Simulation summary

BaCl6Pb (space group R-3m, #166) by WC → calculated min. direct gap 0.360 eV
B1 AlN by PW91 → calculated min. direct gap 5.386 eV; vs experimental value: AlN (F-43m): smallest direct gap 5.93 eV (film, spectroscopic ellipsometry)
CuAu-ordered GaP0.5As0.5 (space group P-4m2, #115) by PBEsol0 → calculated min. direct gap 2.127 eV; vs experimental value: GaP0.5As0.5 (alloy, F-43m): smallest direct gap 2.04 eV (polycrystal, 1e+17 carriers per cm³, 300 K, electroreflectance)
hexagonal S2W, +3% biaxial strain parallel to (0001) by rVV10 → calculated min. direct gap 1.371 eV; vs experimental value: unstrained S2W (P63/mmc): smallest direct gap 1.97 eV (spectroscopic ellipsometry)
cubic O3SrTi (space group Pm-3m, #221), cell parameters taken from CaTiO3 by HSE06 hybrid DFT → calculated min. direct gap 3.767 eV; vs experimental value: unstrained O3SrTi (Pm-3m): smallest direct gap 3.74 eV (photoelectrolysis quantum efficiency)
B1 ClNa, uniaxial [001] strain of +1% by GW (G0W0 from PBEsol) → calculated min. direct gap 7.964 eV; vs experimental value: unstrained ClNa (Fm-3m): optical gap 7.9 eV (lowest absorption peak)
ordered Ba0.5Ca0.5F2 (space group R-3m, #166) by DFT (PBE) → calculated min. direct gap 6.797 eV
Mg4O9V2 (space group P-3c1, #165) by HSE06 hybrid DFT → calculated min. direct gap 3.487 eV
HfO2 (space group P42/nmc, #137) by GW (G0W0 from PBE) → calculated min. direct gap 6.135 eV; vs experimental value: HfO2 (monoclinic, P21/c): smallest direct gap 5.61 eV (powder, 300 K, diffuse reflectance)
ordered ZnS0.75Se0.25 (space group P3m1, #156), +0.5% biaxial strain parallel to (11-20) by DFT-LDA → calculated min. direct gap 1.296 eV
GeO6SiZr (space group P2, #3) by HSE06 hybrid DFT → calculated min. direct gap 6.223 eV
ZrTiO4 (space group Cmmm), +1% biaxial strain in the (001) plane by HSE06 hybrid DFT → calculated min. direct gap 3.756 eV; vs experimental value: unstrained ZrTiO4 (alloy, Pbcn): band gap 3.65 eV (diffuse reflectance at room temperature)
Ta2O5 (space group Pbam) by WC → calculated min. direct gap 2.935 eV; vs experimental value: Ta2O5 (Amm2): band gap 4.0 eV (powder, diffuse reflectance)
PtS3Se3Zr2, two-dimensional crystal by rVV10 → calculated min. direct gap 0.733 eV
AlAsBN (space group P-6m2, #187), cell parameters taken from AlBNP by PBE0 → calculated min. direct gap 1.512 eV
Ge2I3SbSe2 (space group Cmcm, #63), cell parameters taken from Ge2SbS2I3 by rev-vdW-DF2 → calculated min. direct gap 0.815 eV